Compound & Space group & Theory & Volume [Å³ per atom] & observed \\
\hline
MgCdSb4 & F222 & r²SCAN+rVV10 & 31.0 & - \\
orthorhombic GaAlN$_{2}$ & Pmn2$_{1}$ & r²SCAN+rVV10 & 10.8 & - \\
cubic BeAl$_{2}$S$_{4}$ & Fd$\bar{3}$m & r²SCAN+rVV10 & 16.3 & - \\
trigonal Fe$_{3}$CoNi$_{2}$ & P$\bar{3}$m1 & r2SCAN & 11.4 & - \\
monoclinic SrNb$_{2}$N$_{4}$ & P2$_{1}$/c & HSE06 & 17.2 & - \\
In3Se4 & C2/m & optB88-vdW & 26.1 & - \\
tetragonal La$_{2}$NiZnP$_{4}$ & I$\bar{4}$2d & r2SCAN & 19.4 & - \\
trigonal Os$_{2}$AgB$_{3}$ & P$\bar{3}$m1 & r²SCAN+rVV10 & 10.8 & - \\
trigonal PtTe$_{2}$ & P$\bar{3}$m1 & r²SCAN+D4 & 25.1 & volume = 24.43 Å³/atom (diffraction) \\
corundum-type Mg$_{4}$Ta$_{2}$O$_{9}$ & - & r2SCAN & 10.7 & volume = 10.82 Å³/atom (diffraction) \\
Zr6TiN6H2 & R-3m & r2SCAN & 11.1 & - \\
MnFe2O5 & C2/c & r²SCAN+U & 10.1 & - \\
alpha-Bi$_{2}$O$_{3}$ & P2$_{1}$/c & r²SCAN+rVV10 & 16.3 & volume = 16.51 Å³/atom (diffraction) \\
Ta3O5F4 & P21 & r2SCAN & 15.3 & - \\
rhombohedral Li$_{3}$Ru$_{4}$O$_{8}$ & R3m & r2SCAN & 9.8 & - \\
monoclinic LaSeS & P2$_{1}$/c & r2SCAN & 24.6 & - \\
monoclinic CsVN$_{2}$ & C2/c & r2SCAN & 22.8 & - \\
hexagonal AlHfMo$_{3}$O$_{8}$ & P6$_{3}$mc & r²SCAN+U & 12.0 & - \\
rhombohedral SrBr$_{3}$ & R$\bar{3}$c & r2SCAN & 31.1 & - \\
monoclinic AlSbB$_{2}$O$_{6}$ & C2/c & rev-vdW-DF2 & 9.0 & - \\
AgInSnSe4 & I-4 & r²SCAN+rVV10 & 27.8 & - \\
tetragonal HfNbN & P4/mmm & PBEsol & 13.6 & - \\
cubic Cs$_{2}$CuSbCl$_{6}$ & Fm$\bar{3}$m & r²SCAN+U+rVV10 & 27.6 & - \\
monoclinic Cs$_{4}$Te$_{2}$Se$_{3}$S & Pm & r²SCAN+rVV10 & 36.6 & - \\